PBEsol+U gives orthorhombic KLaTi2O6 (Amm2, #38) (started as Amm2) a volume of 12 Å³ per atom.
DFT (PBEsol) predicts that cubic BaBi2O4 (Fd-3m, #227) has a volume of 19 Å³ per atom.
PET-OMat-S (machine-learned potential) predicts that triclinic Ta2AgO6 (P-1, #2) has a volume of 14 Å³ per atom.
HSE06+D3 gives cubic CS2 (Pa-3, #205) (+0.8% biaxial strain in the (001) plane) a volume of 31 Å³ per atom.
PET-OMat-S (machine-learned potential) gives monoclinic AgCd2AlSe4 (Cm, #8) a volume of 28 Å³ per atom.
DFT (r2SCAN) predicts that rhombohedral GeSi4C2 (R3m, #160) (+1% biaxial strain in the (0001) plane) has a volume of 15 Å³ per atom.
r2SCAN+rVV10 predicts that WMo2O8 (P-3m1) (+3% biaxial strain in the (001) plane) has a volume of 14 Å³ per atom.
rSCAN gives MgO (Pm-3m) a volume of 9 Å³ per atom. As measured, MgO (Fm-3m) has a volume of 9.34 Å³/atom (diffraction).